Simulation summary

## orthorhombic Nb₂O₃F₃ [#35]
HSE06 results
calculated energy band gap: 1.57 eV

## tetragonal AlCdHgCuTe₄ [#82]
HSE06 with spin-orbit coupling results
ΔE_g (smallest vertical gap minus band gap, HSE06 with SOC): 0.00 eV
HSE06 band gap reduction due to spin-orbit coupling: 0.27 eV

## trigonal Be₂₅MgTe₂₆(21-30) surface [#143]
r²SCAN results
γ_surf: 0.38 J/m^2

## tetragonal MgAg₂SiS₄ [#82]
r2SCANh results
calculated energy band gap: 2.93 eV

## α-silver gallium oxide(01-12) surface [#166]
r2SCAN+rVV10 results
γ_surf: 1.04 J/m^2

## trigonal AlSc₆B₈O₃ [#164]
r²SCAN results
volumetric mass density: 3.95 g/cm^3
energy above the lowest-energy combination of other phases: 123 meV/atom
cohesion energy: 6.33 eV atom⁻¹
density of states at the Fermi energy: 0.22 per eV per atom

## β-sodium ferrite
PBEsol+U, of the electrons alone, at long wavelengths results
optical anisotropy Δn: 0.080
refractive index: 2.073

## orthorhombic Nd₂WO₆ (neodymium oxytungstate) [#19]
HSE06 results
atomic volume: 14.7 Å3/atom
measured: Nd2WO6 (C2/c): volume 13.86 Å³/atom (diffraction)

## tetragonal SnCaCs₂Cl₆ [#75]
r2SCAN+rVV10 results
atomic volume: 32.3 Å3/atom

## orthorhombic Lu₂W₃O₁₂ (lutetium tungstate) [#60]
r2SCAN, of the electrons alone, at long wavelengths results
refractive index: 1.659
optical anisotropy Δn: 0.021

## tetragonal GaGeNbO₆ [#102]
HSE06 results
magnetic moment: 0.00 μB/atom

## hexagonal Hg₅Ba(10-11) surface [#191]
r²SCAN results
remark: perhaps lowered by a distortion
γ_surf: 0.33 J/m^2

## Ba2OS [R-3m]
r2SCAN+rVV10 results
bulk modulus: 58 GPa

## rhombohedral W₆VO₁₂ [#148]
Boltzmann equation in r2SCAN results
wave-like tunneling fraction of the lattice thermal conductivity at room temperature from the Boltzmann transport equation with r2SCAN: 2.36 %
r2SCAN Boltzmann-equation mean phonon linewidth relative to frequency at room temperature: 1.04 %

## K2ZnGeS4 [C2/c], (001) surface
r²SCAN results
γ_surf: 0.15 J/m^2

## monoclinic YBa₅O₆(001) surface [#12]
r²SCAN results
γ_surf: 0.44 J/m^2